{"compound": "BaZnO2 (barium zinc oxide)", "space_group": "No. 63", "system": "under biaxial strain of -1.5% in the (001) plane, other dimensions fixed", "method": "HSE06", "calculated VBM–CBM gap [eV]": 4.07}
{"compound": "TiSi3C4", "space_group": "Amm2", "system": "-1% biaxial strain in the (001) plane", "method": "r2SCAN", "remark": "without LO-TO splitting", "highest phonon wavenumber at q = 0 (without LO–TO splitting) [cm⁻¹]": 839}
{"compound": "NiRhVW", "space_group": "No. 47", "method": "PBEsol", "wavenumber of the lowest-lying optical phonon at the Brillouin zone centre (negative if imaginary) [cm⁻¹]": 140.2}
{"compound": "Ag2MgSe4Sn", "space_group": "No. 121", "system": "ε_biax = -0.5% in the (100) plane", "method": "AM05", "volume [Å3/atom]": 27.0}
{"compound": "stannite copper cadmium germanium selenide", "system": "+1.6% strain applied along the [100] axis", "method": "HSE06", "calculated smallest direct gap [eV]": 0.837, "lab value": "unstrained Cu2CdGeSe4 (I-42m): band gap 1.29 eV (300 K)"}
{"compound": "La2Rh", "space_group": "No. 164", "method": "r2SCAN", "D_calc [g/cc]": 6.159, "mean nearest-neighbour distance [Å]": 2.861, "a [Å]": 4.188, "length of lattice vector c [Å]": 6.758, "average of the 6 shortest interatomic distances from the Rh site [Å]": 2.861}
{"compound": "PdSi2Y3Zn3", "space_group": "No. 189", "method": "PBEsol", "electron-phonon resistivity at 300 K [μΩ·cm]": 50.7}
{"compound": "Pb3SnTe4", "space_group": "R-3m", "method": "r2SCAN+rVV10", "remark": "doubtful: it includes the strain energy of another functional's geometry", "heat of formation [eV/atom]": -0.44}
{"compound": "Pd6SiY", "space_group": "No. 123", "method": "MACE-MPA-0 (machine-learned potential)", "remark": "without LO-TO splitting", "highest phonon wavenumber at q = 0 (without LO–TO splitting) [cm⁻¹]": 222}
{"compound": "ordered Cd0.25Hg0.25Zn0.5S", "space_group": "No. 111", "system": "sheared by +1.8% between the [110] and [001] axes", "method": "HSE06", "remark": "without LO-TO splitting", "highest phonon wavenumber at q = 0 (without LO–TO splitting) [cm⁻¹]": 304}
{"compound": "MgGa", "space_group": "Cmmm", "method": "r2SCAN", "D_calc [g/cc]": 4.212, "mean nearest-neighbour distance [Å]": 2.760, "a [Å]": 6.276, "unit-cell parameter b [Å]": 7.678, "length of lattice vector c [Å]": 3.077, "average of the 11 shortest interatomic distances from the Ga site [Å]": 2.936}
{"compound": "AgSrTe3Y", "space_group": "No. 63", "system": "cell parameters taken from BaYAgTe3", "method": "PBEsol", "calculated smallest direct gap [eV]": 0.950}
{"compound": "CuLi2S3SeV", "space_group": "No. 8", "method": "AM05", "heat of formation [eV/atom]": -0.87}
{"compound": "RbKAuBi", "space_group": "Ama2", "method": "PBEsol", "volume [Å3/atom]": 36.3}
{"compound": "RhCu2Al", "space_group": "I4/mmm", "method": "MACE-MPA-0 (machine-learned potential)", "heat of formation [eV/atom]": -0.37}
{"compound": "ordered AuSeBr0.75Cl0.25", "space_group": "No. 1", "method": "MS2", "remark": "doubtful: it includes the strain energy of another functional's geometry", "heat of formation [eV/atom]": -0.11}